First-principles data

- C<sub>7</sub>Si<sub>4</sub>Sn<sub>5</sub> (P3m1): PET-OMAD-S (machine-learned potential) formation energy 0.83 eV/atom
- AsBiSe<sub>2</sub>Te (R3m): DFT-LDA formation energy -0.15 eV/atom
- F<sub>6</sub>RbSnTl (P3m1): GGA-PBE formation energy -2.49 eV/atom
- Al<sub>2</sub>AsP (R3m): PBE+D4 formation energy -0.51 eV/atom
- B<sub>2</sub>Fe<sub>2</sub>NiPd (Cm): PET-OMat-S (machine-learned potential) formation energy -0.14 eV/atom
- B<sub>4</sub>Hf<sub>3</sub>NZr<sub>2</sub> (R3m): GGA-PBEsol formation energy -0.76 eV/atom
- Co<sub>3</sub>Ge<sub>4</sub>Ni (R3): rSCAN (remark: doubtful: it includes the strain energy of another functional's geometry) formation energy -0.08 eV/atom
- AgP2TaSe6 (C2): r2SCAN+rVV10 (remark: doubtful: it includes the strain energy of another functional's geometry) formation energy -0.25 eV/atom
- Fe3Co2Ni7 (P-4m2): GGA-PBEsol formation energy -0.07 eV/atom
- La<sub>2</sub>NbO<sub>7</sub>Ti (Ama2): DFT-LDA formation energy -3.50 eV/atom
- LiSeTeY (P3m1): MACE-MPA-0 (machine-learned potential) formation energy -1.50 eV/atom
- Mg<sub>3</sub>S<sub>2</sub>Se (P-6m2): GGA-PBEsol formation energy -1.32 eV/atom
- SSeTeZn<sub>3</sub> (P3m1): PET-OMat-S (machine-learned potential) formation energy -0.62 eV/atom
- As<sub>3</sub>Ba<sub>4</sub> (I-43d): GGA-PBEsol formation energy -1.09 eV/atom
- Cu<sub>2</sub>NiSn (Fm-3m): GGA-PBEsol formation energy 0.00 eV/atom [experiment: Cu2NiSn (alloy, Fm-3m): formation enthalpy = -56.39 kJ/mol (298 K, tin solution drop calorimetry)]
- rock-salt CGe: revTPSS (remark: doubtful: it includes the strain energy of another functional's geometry) formation energy 1.01 eV/atom